At the DFT (PBEsol) level, the (100) surface of TiSiO4 [Cmmm] (9.4 Å film) shows an electron affinity of 6.8 eV.

At the DFT-LDA level, the (010) facet of Li1 Na1 S2 [C2/m] (9.2 Å film) shows an electron affinity of 3.7 eV.

According to DFT (r2SCAN), a sheet of Pt4Se7Te (remark: doubtful) has an electron affinity of 4.9 eV.

At the BLYP+D3 level, an ultrathin sheet of P1 S3 Zn1 [C2/m] (2 layers) shows an electron affinity of 3.5 eV.

According to HSEsol, the (112̄0) facet of Al3 As1 N1 P1 [P3m1] (7.3 Å film) has an electron affinity of 3.7 eV.

At the rev-vdW-DF2 level, a sheet of Mg3ICl5 [P31m] (2 layers) shows an electron affinity of 2.6 eV.

At the rev-vdW-DF2 level, the (112̄0) facet of Hg1 S2 Zn1 [P3m1] (8.0 Å film) shows an electron affinity of 4.7 eV.

According to PBEsol+D3, an ultrathin sheet of epsilon-gallium telluride (3 layers) has an electron affinity of 4.0 eV.

According to r²SCAN+rVV10, the (101) surface of TlInSe2 [I4/mcm] (5.1 Å film) has an electron affinity of 3.4 eV.

At the DFT (PBE) level, the (112̄0) facet of Al4 As2 P1 Sb1 [P3m1] (6.1 Å film) shows an electron affinity of 4.5 eV.

According to HSE06@PBE, the (112̄0) facet of Cd1 Mg1 Se2 [P3m1] (8.6 Å film) has an electron affinity of 3.8 eV.

According to DFT (r2SCAN), the (112̄0) facet of F6 Pd1 Pt1 [R3̄] (10.5 Å film) has an electron affinity of 8.2 eV.

Experiment gives the (110) surface of GaP (F-43m) an electron affinity of 3.74 eV ((110) face, photoemission ionisation energy less the band gap). According to PW91, the (110) facet of cubic gallium phosphide (11.5 Å film) has an electron affinity of 4.2 eV.

According to DFT (PBE), the (11-20) surface of SrCuSb [P63/mmc] (8.9 Å film) has an electron affinity of 2.9 eV.

Experiment gives SiO2 (phase not stated) an electron affinity of 0.9 eV. According to PBE+D3(BJ), the (110) facet of silica [I4̄] (18.8 Å film) has an electron affinity of 4.4 eV.

At the HSE06@PBE level, the (100) facet of matlockite-type SrFBr [P4/nmm] (10.5 Å film) shows an electron affinity of 1.3 eV.